* ZrSrO3 in Imma, orthorhombic: PBEsol calculated band gap 3.48 eV
* orthorhombic CoP: PBEsol volume 11.1 Å³ per atom [experiment: volume 11.66 Å³/atom (diffraction)]
* NbTaP2 in Imm2, orthorhombic: WC volume 15.6 Å³ per atom
* γ-GaSe, under biaxial strain of +0.75% in the (0001) plane: rVV10 lowest optical phonon at the zone centre (negative if imaginary) 54.54 cm⁻¹
* FeNiN in P4/mmm, +1% biaxial strain in the (001) plane: PBE lattice constant a 2.833 Å, lattice constant c 3.706 Å, density 7.175 g/cm³, mean distance to the nearest neighbour 1.903 Å, shortest distance from Ni to its first shell of neighbours 1.853 Å, longest distance from Ni to its first shell of neighbours 1.853 Å [experiment: unstrained FeNiN (filled-up AuCu I type (tP3), P4/mmm): a = 2.83, c = 3.713 Å]
* GeSi2O6 in C222, orthorhombic, under biaxial strain of -2% in the (100) plane: PBEsol lattice constant a 5.276 Å, lattice constant b 8.902 Å, lattice constant c 5.581 Å, density 2.848 g/cm³, mean distance to the nearest neighbour 1.635 Å, strain normal to the (100) plane 2.010 %
* InGa3O6 in Cm: GFN1-xTB (tight binding) volume 11.9 Å³ per atom
* Si5Ge3 in P-43m, cubic, -2.25% [110] uniaxial strain, lateral dimensions fixed: PBEsol mean distance to the nearest neighbour 2.358 Å, shortest distance from Ge to its first shell of neighbours 2.377 Å, longest distance from Ge to its first shell of neighbours 2.392 Å
* TaCo6GeSi in P-6, hexagonal: PW91 volume 12.0 Å³ per atom
* PbFe2HfO6 in R32: r2SCAN net moment 1.00 μB per atom
* Au5Cu3Sn8 in C2/m: PBE energy of formation -0.13 eV per atom
* Zr3Ge3N8 in R3: PBE0@PBE calculated band gap 2.92 eV
* MoWO6 in P4mm, tetragonal, under biaxial strain of -1% in the (001) plane: PET-MAD-S 1.6 (machine-learned potential) volume 14.0 Å³ per atom
* MoTiLi2O6 in P4/mmm, tetragonal, under an applied pressure of 10 GPa: vdW-DF calculated band gap 0.00 eV
* CrMoB4 in P6/mmm, hexagonal, uniaxial strain ∥ [1-100]: +2.25%: PBE mean transverse strain -0.553 %
* V3Ba3C2O12 in P-62m, hexagonal: PBE+U volume 13.6 Å³ per atom
* NaI in Fm-3m, cubic: PBE+D3(BJ) volume 32.3 Å³ per atom [experiment: volume 33.90 Å³/atom (diffraction)]
* Bi2Te3, nanosheet: RPBE ionization potential 5.35 eV
* Cu3Au-type MnNi3: MS2 volume 11.0 Å³ per atom [experiment: volume 11.60 Å³/atom (diffraction)]
* AlGaSb2 in P-4m2, tetragonal, uniaxial strain ∥ [110]: +1%: PBE (remark: without LO-TO splitting) top optical phonon 313 cm⁻¹
* Si2N2O in Cmc21, orthorhombic, under biaxial strain of +1% in the (100) plane: PBEsol static permittivity 6.3 [experiment: unstrained Si2N2O (Cmc21): static permittivity 4.8 (ceramic, at 10 GHz)]
* CrNb3N4 in Imm2, orthorhombic, under biaxial strain of -1.5% in the (010) plane: CHGNet 0.3.0 (machine-learned potential) volume 10.3 Å³ per atom
* HfSiO4 in Cmmm, orthorhombic: PBEsol elastic Debye temperature 661.7 K
* Ba8NBi4F in C2/m, monoclinic, uniaxial strain ∥ [001]: +0.5%: LDA lattice constant a 18.91 Å, lattice constant b 5.277 Å, lattice constant c 10.57 Å, density 6.455 g/cm³, mean distance to the nearest neighbour 2.988 Å, shortest distance from Bi to its first shell of neighbours 3.388 Å
* AgMo3 in Pm-3m, cubic: PBE (remark: without LO-TO splitting) top optical phonon 226 cm⁻¹
* BCl3 in P63/m, hexagonal: r2SCAN+D3(BJ) calculated band gap 1.54 eV
* PbRu4Si3 in R3, rhombohedral, in the Ru4GeSi3 lattice: LAK (remark: doubtful: the gap is so narrow that the bands may be crossed or inverted) calculated smallest direct gap 0.294 eV
* Cu3Li3PAs in P3m1, trigonal, uniaxial strain ∥ [1-100]: +2%: PBEsol mean transverse strain -0.653 %
* WHf in Pm-3m, cubic: r2SCAN volume 18.3 Å³ per atom
* B1 BaS: PBE mean electronic relative permittivity 4.807 [experiment: electronic permittivity 4.64 (rock-salt)]
* Ga2Zn2CdO6 in R3m, rhombohedral, in the CdZn2In2O6 lattice: r2SCAN mean electron mass 0.13 electron masses
* NiFe3B4 in Pmn21, orthorhombic, under biaxial strain of +2.25% in the (100) plane: SCAN net moment 0.66 μB per atom